With PET-OMAD-S (machine-learned potential), we obtain for Ru<sub>3</sub>WO<sub>8</sub> (space group Immm) a bulk modulus of 257 GPa.
Calculations on Pd3AuZn4 (space group P4/mmm) with DFT-PBEsol yield a bulk modulus of 160 GPa.
With DFT-PBEsol, we obtain for Fe<sub>2</sub>BiSbO<sub>8</sub> (space group Immm) (remark: not the ground state; doubtful) a bulk modulus of 153 GPa.
Calculations on Ga<sub>2</sub>Al<sub>2</sub>Te<sub>3</sub>SSe<sub>2</sub> (space group P1) with MACE-MPA-0 (machine-learned potential) yield a bulk modulus of 28 GPa.
Calculations on MgW<sub>2</sub>Si<sub>2</sub> (space group P4/mbm) with DFT-PBEsol yield a bulk modulus of 192 GPa.
Calculations on InBN<sub>2</sub> (space group P-4m2) with DFT-PBEsol yield a bulk modulus of 220 GPa.
With PET-MAD-S 1.6 (machine-learned potential), we obtain for ZrTa<sub>2</sub>NbB<sub>4</sub> (space group Pmm2) a bulk modulus of 223 GPa.
Calculations on NiCuAl (space group Imm2) with DFT-PBEsol yield a bulk modulus of 167 GPa.
With MACE-MPA-0+D3(BJ) (machine-learned potential), we obtain for Ba2MgSeO6 (space group Fm-3m) a bulk modulus of 133 GPa.
With DFT-PBEsol, we obtain for scheelite-type ZrGeO<sub>4</sub> a bulk modulus of 224 GPa. In the lab, it shows a bulk modulus of 238 GPa (high-pressure angle-dispersive powder X-ray diffraction).
With N12, we obtain for KNa<sub>2</sub>AuSe<sub>2</sub> (space group Pnnm) a bulk modulus of 20 GPa.
With DFT-PBEsol, we obtain for ordered AlAs<sub>0.2</sub>Sb<sub>0.8</sub> (space group Cm) a bulk modulus of 57 GPa.
With DFT-PBEsol, we obtain for Ca<sub>2</sub>Ag (space group I4/mmm) a bulk modulus of 29 GPa.
Calculations on Li<sub>2</sub>HgSnTeSe<sub>3</sub> (space group Cm) with PET-OMat-S (machine-learned potential) yield a bulk modulus of 29 GPa.
With HSEsol, we obtain for TaPdRhAl (space group I4/mmm) a bulk modulus of 235 GPa.
With DFT-PBEsol, we obtain for HfWB2 (space group Amm2) a bulk modulus of 276 GPa.